Simulation summary

C40 CrSi2 (P6222) / B3LYP / volume: 11.8 Å³ per atom [measured: volume 12.02 Å³/atom (diffraction)]
Cd3MgS3Te (R3m) / TASK / hole mass (harmonic mean over directions): 0.513 m_e
In2Sr2O5 (No. 121) / MACE-MPA-0 (machine-learned potential) / formation energy: -2.19 eV per atom
SiSn (No. 166), uniaxial strain ∥ [0001]: +0.5% / OFR2 / density of states within about 0.2 eV of the Fermi level: 0.215 states/eV per atom / mean Fermi velocity: 4.496 10⁵ m/s / energy relative to the unstrained cell: 0.048 meV/atom / uniaxial stress, positive in tension: 0.542 GPa
Zn3Au2Sr2Si3 (No. 5) / r²SCAN / density of states within about 0.4 eV of the Fermi level: 0.333 states/eV per atom / highest zone-centre vibration of the computed cell: 270.1 cm⁻¹
AlHBr (No. 71), constrained to the TlHBr lattice / HSE06 / calculated band gap: 2.45 eV
YZrZn2 (P4/mmm) / r2SCAN+SOC / calculated band gap: 0.00 eV
VNb2B4 (No. 71) / GGA-PBEsol / lowest optical phonon at the zone centre (negative if imaginary): 204.8 cm⁻¹
PbGe (P3m1) / TASK / density of states within about 0.2 eV of the Fermi level: 0.092 states/eV per atom
palmierite-type Nb2Ba3O8, biaxially strained by -1% in the (10-10) plane / GGA-PBEsol / volume: 16.8 Å³ per atom [measured: unstrained Nb2Ba3O8 (R-3m): volume 17.29 Å³/atom (diffraction)]
AlYPAs (No. 9) / GGA-PBEsol / lowest optical phonon at the zone centre (negative if imaginary): 82.92 cm⁻¹
CaRaBaTeO6 (No. 216) / GGA-PBEsol (remark: without LO-TO splitting) / highest zone-center phonon frequency: 724 cm⁻¹